{"compound": "delafossite copper indium oxide", "space_group": "#166", "system": "(11-20) face, 5.0 Å thick", "method": "revPBE", "computed direct gap Eg,dir [eV]": 0.441}
{"compound": "magnesium hafnate", "space_group": "#12", "method": "DFT-PBE", "mh* (harmonic average over directions) [m₀]": 2.117}
{"compound": "Hf2S3O", "space_group": "P21", "system": "(001) surface, 13.1 Å film", "method": "DFT-PBE", "surface energy [J/m2]": 0.67}
{"compound": "WMoN2", "space_group": "#156", "system": "point defect In_Mo, site fraction 1/9", "method": "DFT-PBEsol", "density of states within about 0.4 eV of the Fermi energy [states/eV per atom]": 0.572}
{"compound": "PdAu2", "space_group": "#63", "method": "DFT-PBE", "lattice constant a [angstrom]": 4.072, "cell length b [angstrom]": 12.22, "lattice constant c [angstrom]": 4.096, "calculated density [g/cm3]": 16.30, "average distance from each atom to its closest neighbor [angstrom]": 2.866, "shortest interatomic distance d_min [angstrom]": 2.855}
{"compound": "selenium", "space_group": "#152", "system": "point defect v_Se^{0}, (0001) biaxial strain ε = -1%, 27-atom cell, relative to the pure elements", "method": "PBE+D3(BJ)", "remark": "doubtful", "defect formation enthalpy ΔHf [eV]": 1.37}
{"compound": "pyrite-type palladium diselenide", "system": "(100) face, 12.4 Å thick", "method": "PET-OMat-S (machine-learned potential)", "surface energy [J/m2]": 0.20}
{"compound": "GaAl7N8", "space_group": "#65", "system": "point defect Pb_Al (site 1 of 4), site fraction 1/14", "method": "DFT-PBE", "remark": "doubtful: it includes the strain energy of another functional's geometry", "substitution energy [eV]": 8.73}
{"compound": "ScBr2Cl", "space_group": "#6", "method": "DFT-PBE", "remark": "doubtful: it relaxed to a cell whose proportions differ from the given one's by over 8%", "average electron effective mass [m₀]": 1.34}
{"compound": "ferroelectric lithium tantalate", "space_group": "#161", "method": "DFT-PBE", "V/N [Å³ per atom]": 10.8, "measured": "volume 10.57 Å³/atom (293 K, diffraction)"}
{"compound": "W", "space_group": "Im-3m", "method": "DFT-PBE", "density of states within about 0.2 eV of the Fermi energy [states/eV per atom]": 0.448, "average band velocity magnitude at EF [10⁵ m/s]": 8.022}
{"compound": "Li5NCl2", "space_group": "#166", "system": "(11-20) face, 9.0 Å thick", "method": "DFT-HSE06", "computed direct gap Eg,dir [eV]": 2.546}
{"compound": "CdHgS2", "space_group": "P3m1", "system": "(11-20) surface, 6.3 Å film", "method": "RPBE", "remark": "doubtful: it includes the strain energy of another functional's geometry", "surface energy [J/m2]": 0.15}
{"compound": "Al5P2As3", "space_group": "#119", "system": "(100) face, 4.0 Å thick", "method": "DFT-HSE06", "computed energy gap [eV]": 2.69}
{"compound": "Hf5ZrCN5", "space_group": "#8", "method": "DFT-r2SCAN", "V/N [Å³ per atom]": 11.7}
{"compound": "InGaAl3As5", "space_group": "#44", "system": "(100) face, 6.1 Å thick", "method": "DFT-PBEsol", "surface energy [J/m2]": 0.77}